{"compound": "RuAl2", "space_group": "I4/mmm, tetragonal", "system": "+1% [100] uniaxial strain", "experiment": "unstrained RuAl2 (Fddd): band gap 0.3 eV (polycrystal, 95% dense, Arrhenius fit of resistivity above 500 K)", "method": "SCAN", "computed E_g [eV]": 0.00}
{"compound": "Mg3Sb2", "space_group": "P-3m1, trigonal", "method": "vdW-DF-C09", "lowest Γ-point phonon frequency excluding acoustic modes (imaginary reported as negative) [cm^-1]": 78.56}
{"compound": "MoCo2Al", "space_group": "Fm-3m", "method": "LDA", "lattice constant a [Å]": 5.758, "D_calc [g/cm³]": 8.377, "mean nearest-neighbour (NN) spacing [Å]": 2.493}
{"compound": "NiO", "system": "two-dimensional crystal", "method": "PBE", "lattice constant a [Å]": 2.713, "mean nearest-neighbour (NN) spacing [Å]": 1.918, "z_max − z_min of the atomic positions [Å]": 0.000, "shortest O–neighbor distance in the first coordination shell [Å]": 1.918, "d_max from O to its first coordination shell [Å]": 1.918}
{"compound": "β-NiZn", "space_group": "Pm-3m, cubic", "system": "-2.4% [001] uniaxial strain", "method": "PBE", "computed E_g [eV]": 0.00}
{"compound": "In3GaTe4", "space_group": "P3m1, trigonal", "method": "r2SCAN+D3(BJ)", "lattice constant a [Å]": 4.252, "unit-cell edge length c [Å]": 17.60, "D_calc [g/cm³]": 5.570, "mean nearest-neighbour (NN) spacing [Å]": 2.749, "shortest Ga–neighbor distance in the first coordination shell [Å]": 2.610, "d_max from Ga to its first coordination shell [Å]": 2.726}
{"compound": "LuMn3CoC", "space_group": "P6/mmm, hexagonal", "method": "PBE", "lattice constant a [Å]": 5.066, "unit-cell edge length c [Å]": 6.812}
{"compound": "PbSiP2", "space_group": "P3m1", "system": "at 4 GPa", "method": "PBE+D3(BJ)", "lattice constant a [Å]": 3.626, "unit-cell edge length c [Å]": 8.074, "D_calc [g/cm³]": 5.367, "mean nearest-neighbour (NN) spacing [Å]": 2.322, "shortest P–neighbor distance in the first coordination shell [Å]": 2.188, "d_max from P to its first coordination shell [Å]": 2.297}
{"compound": "BaAs2", "space_group": "P6/mmm", "method": "PET-MAD-S 1.6 (machine-learned potential)", "ΔH_f [eV atom⁻¹]": -0.89}
{"compound": "Ba3ZrHf2O9", "space_group": "P4/mmm", "method": "PBEsol", "ΔH_f [eV atom⁻¹]": -3.46}
{"compound": "WMoO6", "space_group": "Cmmm, orthorhombic", "method": "PBEsol", "computed E_g [eV]": 0.23}
{"compound": "BAl3P2As2", "space_group": "P3m1, trigonal", "method": "PBEsol", "D_calc [g/cm³]": 3.252, "mean nearest-neighbour (NN) spacing [Å]": 2.251, "lattice constant a [Å]": 3.766, "unit-cell edge length c [Å]": 12.62, "average distance from the B site to its 4 nearest neighbors [Å]": 2.203}
{"compound": "Ta2S5", "space_group": "Cmmm, orthorhombic", "system": "at a pressure of 3 GPa", "method": "PET-OMAD-S (machine-learned potential)", "V/N [Å³ per atom]": 22.9}
{"compound": "Mo3ReS8", "space_group": "Pmm2", "method": "LAK", "remark": "doubtful: it includes the strain energy of another functional's geometry", "ΔH_f [eV atom⁻¹]": -0.77}
{"compound": "H2Se", "space_group": "P42nm, tetragonal", "method": "LDA", "V/N [Å³ per atom]": 13.9}
{"compound": "MnSe", "space_group": "P63/mmc, hexagonal", "method": "LDA", "remark": "not the ground state; doubtful", "lowest Γ-point phonon frequency excluding acoustic modes (imaginary reported as negative) [cm^-1]": 142.1}
{"compound": "Li6NCl3", "space_group": "I4/m, tetragonal", "method": "PBE", "computed E_g [eV]": 2.48}
{"compound": "Al3B4N6P", "space_group": "Imm2, orthorhombic", "system": "+2% biaxial strain parallel to (100)", "method": "PBE", "DOS within ~0.4 eV of E_F [states/eV per atom]": 0.080, "E(ε) − E(0) [meV per atom]": 11.14, "mean in-plane stress (negative in compression) [GPa]": 10.16}
{"compound": "NaLi2CuS2", "space_group": "P-6m2, hexagonal", "method": "PBE", "ΔH_f [eV atom⁻¹]": -0.74}
{"compound": "BaSrHf2O6", "space_group": "Cmmm, orthorhombic", "system": "+0.75% [100] uniaxial strain", "method": "PBE", "computed E_g (direct) [eV]": 3.878}
{"compound": "CdCuAl2", "space_group": "P-3m1", "method": "PET-MAD-S 1.6 (machine-learned potential)", "elastic stiffness constant C44 [GPa]": 13.50, "Poisson's ratio (Voigt–Reuss–Hill average)": 0.320, "polycrystalline longitudinal sound velocity [km/s]": 4.627, "polycrystalline shear wave velocity [km/s]": 2.379, "Debye temperature from elastic wave velocities [K]": 299.2}
{"compound": "SrAgAs", "space_group": "P63/mmc, hexagonal", "system": "+2.4% uniaxial deformation along [1-100], cell otherwise fixed", "method": "LDA", "mean nearest-neighbour (NN) spacing [Å]": 2.820, "shortest As–neighbor distance in the first coordination shell [Å]": 2.588, "d_max from As to its first coordination shell [Å]": 2.606}
{"compound": "AlBN2", "space_group": "P-4m2, tetragonal", "system": "+1% biaxial strain parallel to (100)", "method": "r2SCAN", "remark": "doubtful", "directional harmonic mean hole mass ⟨1/m_h*⟩⁻¹ [m_0]": 0.724}
{"compound": "In2GaAl2P5", "space_group": "Cm, monoclinic", "method": "PBE", "ΔH_f [eV atom⁻¹]": -0.42}